compound & space group & system & functional & result & experimental value \\
\hline
ReZn intermetallic & P63/mmc, hexagonal & - & r²SCAN & average volume per atom 15.1 Å^3/atom & - \\
Ba2LuSbO6 & Fm-3m & - & a calculation of effective masses (r2SCAN on HSE06's structure, without spin-orbit coupling) & effective hole mass mh* along the direction of smallest mass 2.76 mₑ; hole effective mass in the heaviest direction 2.76 mₑ; VB1–VB2 splitting at the VBM 0.00 eV; smallest vertical gap to the next band up among states near the conduction band edge 0.84 eV; minimum VB1–VB2 splitting over states near the VBM 0.00 eV; splitting between the spin-up and spin-down conduction band minima 0.00 eV & - \\
rutile PtO2 & - & - & rev-vdW-DF2 & net spin moment 0.00 μB per atom & - \\
Ti3O4F2 & P4/mmm, tetragonal & - & r2SCAN+rVV10 & volumetric mass density 4.32 g/cm^3; atomisation energy per atom 6.50 eV per atom; total DOS at the Fermi energy 0.307 per eV per atom & - \\
ytterbium zirconium oxide YbZrO3 & R3c, rhombohedral & - & r²SCAN & volumetric mass density 7.79 g/cm^3; energy relative to the most stable decomposition products 18 meV atom⁻¹; atomisation energy per atom 6.80 eV per atom & - \\
Hf7Al6 & R-3m & - & PBEsol, Reuss's bound at 300 K & PBEsol-calculated K_Reuss at 300 K 116.3 GPa & - \\
hafnium oxide Hf2O & Pnnm, orthorhombic & - & r²SCAN & average volume per atom 15.2 Å^3/atom & - \\
lutetium ruthenium antimonide LuRu2Sb & Fm-3m, cubic & - & r²SCAN & volumetric mass density 12.26 g/cm^3; energy relative to the most stable decomposition products 68 meV atom⁻¹; atomisation energy per atom 5.40 eV per atom; total DOS at the Fermi energy 0.05 per eV per atom & - \\
Lu3Si3B2O & P-62m, hexagonal & - & a learned potential, which relaxed it where DFT didn't & volume after relaxation with a machine-learning potential only 16.13 Å^3/atom; formation energy from geometry optimization with a machine learning interatomic potential alone -0.851 eV per atom; MLIP E_hull (MLIP-relaxed structure) 396 meV atom⁻¹ & - \\
ThUBe26 intermetallic & F432, cubic & - & r²SCAN & TDDFT absorption depth at 30.4 nm 81.9 nm; TDDFT absorption depth at 58.4 nm 19.7 nm; reflectivity at 30.4 nm (TDDFT) 0.54 %; reflectivity at 58.4 nm (TDDFT) 8.5 % & - \\
Ac2SnTe4Se3 & Ama2, orthorhombic & - & r2SCAN+rVV10 & formation energy -1.27 eV per atom & - \\
rubidium mercury fluoride RbHgF3 & R-3c, rhombohedral & - & r²SCAN & average volume per atom 21.7 Å^3/atom & RbHgF3 (Pm-3m): volume = 17.86 Å³/atom (diffraction) \\
RhIr3Al4 intermetallic & P4/mmm, tetragonal & - & r²SCAN & net spin moment 0.00 μB per atom & - \\
rock-salt KBr & - & - & r2SCAN+rVV10 & computed band gap 5.05 eV & band gap = 7.4 eV \\
ordered NbS2I0.5Br1.5 & Cm, monoclinic & - & r2SCAN with spin-orbit coupling & r2SCAN spin splitting at the valence band maximum 9 meV; r²SCAN spin-splitting energy ΔE at the CBM 26 meV; ΔE_valley (VBM, r2SCAN) 9 meV & - \\
LiSrIn2 intermetallic & P4/mmm, tetragonal & - & r2SCAN+rVV10 & average volume per atom 27.3 Å^3/atom & - \\
GaSbO4 & Pnc2 & - & r²SCAN & average volume per atom 10.6 Å^3/atom & - \\
SrCdBi2 intermetallic & I4/mmm, tetragonal & - & r2SCAN+rVV10 & formation energy -0.59 eV per atom & - \\
LuNbN2 & P63/mmc & - & r2SCAN+rVV10 & formation energy -1.83 eV per atom & - \\
rutile SnO2 & P42/mnm & gap: HSE06, wavelength: 589, thickness: 500 & an independent-particle absorption spectrum (r2SCAN, shifted to HSE06's gap) & Abbe number 30.7 & - \\
AlB2-type NbB2 & - & - & LDA & reflectivity at 58.4 nm (TDDFT) 35.2 %; reflectivity at 30.4 nm (TDDFT) 3.11 %; TDDFT absorption depth at 58.4 nm 7.7 nm; TDDFT absorption depth at 30.4 nm 8.6 nm & - \\
Ni2SnAs & P-6m2 & element: Sn & r²SCAN & range of ¹¹⁹Sn Mössbauer isomer shifts across sites 0.00 mm/s; ¹¹⁹Sn Mössbauer quadrupole splitting ΔEQ 0.79 mm/s & - \\
Li4Pd3Ag intermetallic & P-6m2, hexagonal & - & r²SCAN & net spin moment 0.00 μB per atom & - \\
defect chalcopyrite CdAl2S4 & - & - & r²SCAN & largest squared coupling factor of the longitudinal thickness mode 1.6 %; maximum longitudinal piezoelectric coefficient d33 4.9 pC/N; maximum longitudinal piezoelectric constant e33 0.31 C/m²; maximum effective transverse piezoelectric coefficient e31,f 0.27 C/m²; maximum piezoelectric voltage constant g33 70.8 mV m/N; maximum energy harvesting figure of merit e31,f²/ε 1.1 GPa & - \\